rhombohedral gold iron chromium telluride AuFeCr₂Te₆ (R3)
functional: HSE06
largest single-site spin moment (m_max): 3.599 μB

CdCl2-type MnCl₂, two-dimensional crystal, 1 layer
functional: HSEsol
remark: not the ground state
largest single-site spin moment (m_max): 4.553 μB

corundum-type V2O3 (R-3c)
functional: WC
largest single-site spin moment (m_max): 1.076 μB
measured: ordered moment 1.2 μB (for V)

CrIBr2, sheet
functional: HSE06
largest single-site spin moment (m_max): 2.967 μB

rhombohedral nickel oxide NiO (R-3m)
functional: PBE
largest single-site spin moment (m_max): 1.404 μB
measured: ordered moment 2 μB (rhombohedral, for Ni, neutron diffraction)

monoclinic ZnSnSi₂O₇ (C2), Si-site Sb, 1 in 6
functional: PBE+D3
largest single-site spin moment (m_max): 0.496 μB

CsCrF4 (P-62m)
functional: HSE03
largest single-site spin moment (m_max): 2.365 μB

orthorhombic niobium tungsten vanadium oxide Nb₂WVO₈ (Cmm2), (010) surface plane, 6.8 Å film
functional: HSE03
remark: not the ground state
largest single-site spin moment (m_max): 1.665 μB

orthorhombic lead zirconium titanium oxide Pb₂ZrTiO₆ (Pmm2), Pb-site In, 1 in 6
functional: PBE
remark: doubtful
largest single-site spin moment (m_max): 0.154 μB

NiCu (P-6m2), Fe substituting for Ni (site 3 of 3), 6.67% Fe
functional: PBEsol
largest single-site spin moment (m_max): 2.655 μB

trigonal WMoSTe₃ (P3m1), neutral S interstitial, 24-atom cell
functional: PBE
largest single-site spin moment (m_max): 0.000 μB

tetragonal protactinium bromide PaBr₄ (I4₁/amd)
functional: PBEsol
largest single-site spin moment (m_max): 0.922 μB

GeCr2SiTe6 (R3), sheet, 4 layers
functional: PBE+D3(BJ)
largest single-site spin moment (m_max): 2.974 μB

trigonal aluminum antimonide AlSb (P3m1), neutral Al antisite on the Sb site, under +1% of biaxial strain in the (0001) plane, 36-atom cell
functional: PBE+D3
largest single-site spin moment (m_max): 0.000 μB

trigonal lithium iron fluoride Li₃FeF₆ (P-31m)
functional: LDA
largest single-site spin moment (m_max): 4.107 μB

rhombohedral copper chromium sulfide CuCrS₂ (R3m)
functional: PBEsol
largest single-site spin moment (m_max): 2.815 μB
measured: ordered moment 2.37 μB (for Cr, by neutron diffraction)